First-principles data

| formula | symmetry | system | method | remark | highest Γ-point phonon frequency [cm^-1] | experiment |
|---|---|---|---|---|---|---|
| orthorhombic Hg2ZnSTe2 | #44 | - | Stillinger-Weber (force field) | without LO-TO splitting | 406 | - |
| tetragonal NiCuAl2 | #123 | +1.5% biaxial strain in the (001) plane | PET-OMAD-S (machine-learned potential) | without LO-TO splitting | 364 | - |
| 1T-hafnium disulfide | - | -1% uniaxial strain along [11-20] | PBE+D3(BJ) | without LO-TO splitting | 336 | unstrained HfS2 (P-3m1): highest zone-centre phonon = 338 cm⁻¹ (Raman at room temperature) |
| L12 LuPd3 | - | - | revPBE | without LO-TO splitting | 155 | - |
| CdZnS2 | P3m1 | - | PBE+D3(BJ) | without LO-TO splitting | 326 | - |
| tetragonal Ge3Si | #115 | - | GFN1-xTB (tight binding) | without LO-TO splitting | 322 | - |
| rhombohedral SrHgTe2 | #166 | - | DFT (PBE) | without LO-TO splitting | 111 | - |
| TiGa8 | I4/mmm | - | PET-OMAD-S (machine-learned potential) | without LO-TO splitting | 195 | - |